Simulation summary

We ran HSE06 on Li2TiO3 (Pmmn) and found that its volume is 8.6 Å3/atom. In the lab, Li2TiO3 (C2/c) shows a volume of 8.86 Å³/atom (diffraction).

We ran a learned potential, harmonic, on a structure that the potential relaxed and DFT didn't on LiWSbO6 (P-421m, tetragonal) and found that its lowest Γ-point optical phonon frequency from a machine-learned potential (negative if imaginary) is 88 cm^-1, its MLIP highest zone-center phonon frequency without the non-analytical correction is 997 cm^-1, its MLIP-predicted frequency of the softest cell-doubling mode (negative for an unstable mode) is 36 cm^-1, its most negative phonon frequency (MLIP, 0 if no imaginary modes) is 0 cm^-1, its highest phonon frequency from a machine-learned interatomic potential is 1005 cm^-1 and its average phonon frequency from a machine-learning interatomic potential is 415 cm^-1.

When LiMgGa2 (I4/mmm, tetragonal) is calculated with r²SCAN, the width of the photon-energy interval showing hyperbolic behaviour is 0.00 eV, the C* value in CIELAB colour space is 6, the L* value is 89, the a* value is 6, the b* component in CIE L*a*b* color space is 1 and the plasma energy (minimum over polarisation directions) is 7.99 eV.

We ran r²SCAN, from the optical spectrum on SrPd2Ge2 (I4/mmm) and found that its plasma frequency of the conduction electrons is 5.45 eV.

We ran r²SCAN+rVV10 on In2O2ICl (Pmm2, orthorhombic) and found that its DOS effective mass of electrons m_de is 0.29 m₀, its electron effective mass in the lightest direction is 0.25 m₀, its m*_e along the heaviest axis is 0.32 m₀, its interband spacing to the next-higher band at the electron band edge is 2.52 eV, its valence-band DOS effective mass is 2.74 m₀ and its smallest principal effective mass of holes is 0.19 m₀.

We ran r²SCAN on LiRhBeGe (F-43m, cubic) and found that its net magnetic moment μ is 0.00 μB per atom.

When RbAg2VO4 (I-42m, tetragonal) is calculated with r²SCAN, the net magnetic moment μ is 0.00 μB per atom.

We ran r²SCAN+rVV10 on BaBe2Cl6 (P-1) and found that its formation energy per atom is -2.12 eV per atom.

When CdSiP2 (I-42d, tetragonal) is calculated with a calculation of effective masses (r²SCAN on HSE06's structure, without spin-orbit coupling), the smallest principal effective mass of holes is 0.33 m₀, the largest principal effective mass of holes is 0.57 m₀, the separation ΔE between the top valence band and the next lower band at the hole band edge is 0.27 eV, the minimum energy separation to the next conduction band for states near the CBM is 0.66 eV, the minimum splitting between the top two valence bands near the VBM is 0.20 eV and the r2SCAN mean effective mass m* of the heavier carrier type is 0.46 m₀. Experiment gives it a hole mass of 0.7 m_e (chalcopyrite).

When BaIr2P2 (I4/mmm, tetragonal) is calculated with r²SCAN, the resistivity ρ at 300 K is 37.3 uOhm cm.

We ran r²SCAN on BaPbW2O8 (P2) and found that its volumetric mass density is 7.31 g/cm³, its energy above the lowest-energy combination of other phases is 60 meV atom⁻¹ and its cohesive energy of the solid is 6.05 eV per atom.

We ran r²SCAN+rVV10 on β-TeI and found that its DOS effective mass of electrons m_de is 0.92 m₀, its electron effective mass in the lightest direction is 0.22 m₀, its m*_e along the heaviest axis is 0.57 m₀, its interband spacing to the next-higher band at the electron band edge is 0.24 eV, its valence-band DOS effective mass is 2.04 m₀ and its smallest principal effective mass of holes is 0.29 m₀.

We ran r²SCAN+rVV10 on Ba2GaAlGe2 (P-6m2, hexagonal) and found that its volumetric mass density is 5.17 g/cm³, its energy above the lowest-energy combination of other phases is 6 meV atom⁻¹, its cohesive energy of the solid is 3.85 eV per atom and its density of states at the Fermi level is 0.43 per eV per atom.

When KLa5Ti5O18 (R3, rhombohedral) is calculated with r²SCAN, the formation energy per atom is -3.54 eV per atom.

When Li4CdP2 (R3m, rhombohedral) is calculated with G₀W₀@r²SCAN (with r²SCAN's spin-orbit coupling added), the computed G0W0+SOC direct band gap is 2.04 eV and the computed minimum direct gap minus fundamental gap from G0W0 with spin-orbit coupling is 0.00 eV.

When Li9Cr2F15 (Cm, monoclinic) is calculated with harmonic phonons (r²SCAN+U, with PBEsol+U's Born charges), the lowest optical phonon frequency at Γ from r2SCAN+U (negative if imaginary) is 78 cm^-1, the r2SCAN+U maximum zone-center phonon frequency without the nonanalytic correction is 654 cm^-1, the lowest vibrational frequency among modes that double the unit cell (r2SCAN with Hubbard U, negative for an unstable mode) is 44 cm^-1, the lowest phonon frequency ω_min in r2SCAN+U (negative if imaginary, otherwise set to 0) is 0 cm^-1, the maximum phonon frequency (r2SCAN+U) is 668 cm^-1 and the r²SCAN+U mean phonon frequency ⟨ω⟩ is 331 cm^-1.

We ran r²SCAN+rVV10 on Na2WO4 (C2/c, monoclinic) and found that its formation energy per atom is -2.30 eV per atom. Experimentally, Na2WO4 (cubic, Fd-3m) has a formation enthalpy of -1546.8 kJ/mol (298 K).

When Na3ScAl2F12 (C2, monoclinic) is calculated with r²SCAN, the volume is 14.1 Å3/atom.

When ilmenite-type TiSnO3 (R-3, rhombohedral) is calculated with r²SCAN+rVV10, the formation energy per atom is -2.59 eV per atom.

When Ti2InC (P63/mmc, hexagonal) is calculated with PBEsol, the net magnetic moment μ is 0.00 μB per atom.

When CsScTe2 (P63/mmc, hexagonal) is calculated with r²SCAN+rVV10, the static k value is 13.5.

When LiBa2AlS4 (P21/m, monoclinic) is calculated with r²SCAN+rVV10, the DOS effective mass of electrons m_de is 0.53 m₀, the electron effective mass in the lightest direction is 0.35 m₀, the m*_e along the heaviest axis is 0.86 m₀, the interband spacing to the next-higher band at the electron band edge is 1.29 eV, the valence-band DOS effective mass is 1.84 m₀ and the smallest principal effective mass of holes is 0.37 m₀.

We ran r²SCAN+rVV10 on TlPb2Bi (P4/mmm, tetragonal) and found that its volume is 30.7 Å3/atom.

When BaAu3 (P6/mmm, hexagonal) is calculated with r²SCAN, the volumetric mass density is 10.74 g/cm³, the energy above the lowest-energy combination of other phases is 44 meV atom⁻¹, the cohesive energy of the solid is 3.66 eV per atom and the density of states at the Fermi level is 0.36 per eV per atom.